compound, symmetry, case, expt., functional, remark, calculated band-gap energy [eV]
AgSb2Se3Cl, P21/m, -, -, r²SCAN+rVV10, -, 0.60
CdCN2, R-3m, -, -, hybrid DFT (HSE06), -, 3.63
Ti6C2O, P-31m, -, -, DFT (r2SCAN), -, 0.00
Hf4BSe3, R3m, -, -, DFT (r2SCAN), -, 0.00
KLiHgS2, P3m1, -, -, G0W0 with spin-orbit coupling, -, 2.09
RuAsP, Pmn21, -, RuAsP (phase not stated): band gap = 0.8 eV, hybrid DFT (HSE06), -, 1.01
lead zirconium oxide, Pbam, -, -, DD-r²SCANH with spin-orbit coupling, -, 4.08
CsMg2InBr6, P-6m2, -, -, DFT (r2SCAN), -, 3.88
In2SeS, C2, -, -, hybrid DFT (HSE06), -, 0.85
demicheleite-(Br) (BiSBr), Pnma, -, band gap = 1.88 eV (SbSI type), G0W0 with spin-orbit coupling, -, 2.25
Th3P4-type Nd3Te4, -, -, -, DFT (r2SCAN), 4f levels left out, 0.00
BeGa2Se4, I-42m, -, -, DFT (r2SCAN), -, 1.84
Ba2PbMoO6, R3, -, -, hybrid DFT (HSE06), -, 2.31
HgAsO3, P-31m, -, -, vdW-DF3-opt2, -, 1.19
MnGeS2, P4/mmm, -, -, r²SCAN+rVV10, -, 0.00
cotunnite-type lead dibromide, Pnma, start: r²SCAN, band gap = 4.23 eV (from exciton spectrum), GW (G0W0@r²SCAN), -, 4.66
aluminium tantalate, I41md, -, -, DD-r²SCANH with spin-orbit coupling, -, 5.25
Tl2I4O3, Cm, -, -, r²SCAN+rVV10, -, 1.54
monoclinic strontium dicarbide, -, -, -, hybrid DFT (HSE06), -, 3.48
LiCu3S8, P-4, -, -, DFT (r2SCAN), -, 0.00
BeB2C2, Pmc21, -, -, hybrid DFT (HSE06), -, 0.96
CdMnSe2, P-4m2, -, -, r²SCAN+rVV10, -, 1.77
TcIrPt, Cmcm, -, -, DFT (PBEsol), -, 0.00
Li2VO2N, C2/m, -, -, hybrid DFT (HSE06), -, 3.03
NaBiTi2O6, Amm2, -, "Bi0.5Na0.5TiO3 (rhombohedral perovskite, R3c): band gap = 3.07 eV (powder, UV-vis absorption)", DFT (r2SCAN), -, 2.97
PbCdCl4, I41/a, -, -, G0W0 with spin-orbit coupling, -, 5.48
geikielite (magnesium metatitanate), -, -, band gap = 3.7 eV (298 K), vdW-DF3-opt2, -, 3.58
β-silver sulfide bromide, -, -, "Ag3SBr (cubic anti-perovskite, Pm-3m): band gap = 0.97 eV (film, photothermal deflection spectroscopy)", hybrid DFT (HSE06), -, 2.05
AuTl2Br, I4/mcm, -, -, hybrid DFT (HSE06), -, 0.00
Pb(BF4)2, P-4, -, -, hybrid DFT (HSE06), -, 7.09
SrPb2F6, Immm, -, -, DD-RSH-CAM with spin-orbit coupling, -, 7.56
AgCu2PSe3S, Pmn21, -, -, hybrid DFT (HSE06), -, 1.65